Calculated properties

When orthorhombic Pd6Si [Cmcm] is calculated with r2SCAN, the surface energy γ of the lowest-energy face in its most stable termination is 1.46 J m-2 and the work function ϕ of the energetically favoured termination of the easiest-to-form crystal face is 4.74 eV.
When orthorhombic NbRuB3 [Cmcm] is calculated with r2SCAN (remark: the magnetic order is undecided), the largest site-resolved magnetic moment is 0.22 μB, the magnetisation μ_0M is 0.00 T, the absolute spin polarisation at the Fermi level is 0.00 % and the magnetic energy difference ΔE = E_other − E_FM (lowest-energy other order) is -1 meV per magnetic atom.
When tetragonal CaCu2Zn9 [I41/amd] is calculated with r2SCAN, the mass density is 6.96 g cm⁻³, the decomposition energy (negative if stable) is -18 meV/atom, the cohesive energy per atom is 2.14 eV atom⁻¹ and the N(E_F) is 0.31 per eV per atom.
When zinc-blende ZnTe is calculated with HSE06, the computed VBM–CBM gap is 2.24 eV. In the lab, it shows a band gap of 2.39 eV (2 K).
We ran HSE06 on LiNbO3-type iron titanium trioxide and found that its computed VBM–CBM gap is 2.37 eV.
When the (001) face of tetragonal Zr3Bi [I-4] is calculated with r2SCAN, the work function Φ is 3.52 eV.
We ran r2SCAN+rVV10 on SrSc2Te4 [Pnma] and found that its K_0 is 49 GPa.
We ran r2SCAN on an Au interstitial defect (Au_i) in orthorhombic Hf2B3 [Cmcm] (remark: with one B atom pushed out of its site) and found that its relaxation volume of one Au interstitial is 28.1 Å³.
When La8HoCu7O24 [Pm-3m] is calculated with r2SCAN+U, the mass density is 7.37 g cm⁻³, the decomposition energy (negative if stable) is 98 meV/atom and the N(E_F) is 0.06 per eV per atom.
We ran r2SCAN+rVV10 on CaGe2Cl6 [P21/c] and found that its average volume per atom is 27.2 A^3/atom.
We ran the study of doping limits (r2SCAN, against HSE06's band edges) on cubic PtIn6Ge2O9 [Fm-3m] and found that its depth of the n-type pinning level below the bottom of the conduction band is -0.31 eV, its p-type Fermi-level pinning energy above the valence-band maximum is 1.02 eV and its doping limit (lesser of n-type and p-type) is -0.31 eV.
We ran r2SCAN on Y4BeS2 [Cmcm] and found that its average volume per atom is 23.5 A^3/atom.
We ran r2SCAN on monoclinic Na3BN2 [P21/c] and found that its formation energy per atom is -0.65 eV atom⁻¹.
We ran r2SCAN on Pd5In3 [Pbam] and found that its net spin moment is 0.00 Bohr magnetons per atom.
When Sc2MoO6 [P321] is calculated with r2SCAN+U, the formation energy per atom is -3.05 eV atom⁻¹.
When orthorhombic La3GaO6 [Cmc21] (start: r²SCAN) is calculated with G₀W₀@r2SCAN, the lowest direct r2SCAN+G0W0 bandgap is 6.32 eV and the G₀W₀/r²SCAN gap difference E_g(direct) − E_g(fundamental) is 0.20 eV.
When tetragonal W2CuAl5 [P-4m2] is calculated with r2SCAN, the average volume per atom is 14.3 A^3/atom.
We ran r2SCAN on the (100) face of antiperovskite Sc3InN [Pm-3m] (remark: on the Sc2N side of (100), next to Sc) and found that its ΔE‡_diss(N2*, r²SCAN) is 2.09 eV and its r2SCAN final-state (FS) energy of N2 split into neighbouring adsorbates is -3.81 eV.
When cubic CaZn [Pm-3m] is calculated with r2SCAN+rVV10, the mass density is 3.65 g cm⁻³, the cohesive energy per atom is 2.17 eV atom⁻¹ and the N(E_F) is 0.595 per eV per atom. When CaZn (CrB type, Cmcm) is measured, the density is 3.23 g/cm³ (X-ray density, X-ray diffraction).
We ran HSE06+D3 on orthorhombic CdSbP [I212121] and found that its formation energy per atom is -0.02 eV atom⁻¹.
When the (001) face of orthorhombic La11InGa20O48 [F222] is calculated with r2SCAN (remark: may be polar), the surface formation energy is 1.53 J m-2.
When triclinic Ag8Hg7WSb8Se16 [P1] is calculated with r2SCAN+rVV10, the formation energy per atom is -0.04 eV atom⁻¹.
We ran the study of doping limits (r2SCAN, against HSE06's band edges) on monoclinic Sn3(P2O7)2 [P21/c] and found that its p-type Fermi-level pinning energy above the valence-band maximum is 1.22 eV.
When Zn2GeO4 [R-3] is calculated with HSE06, the computed smallest direct gap is 4.07 eV. In the lab, it shows a band gap of 4.68 eV.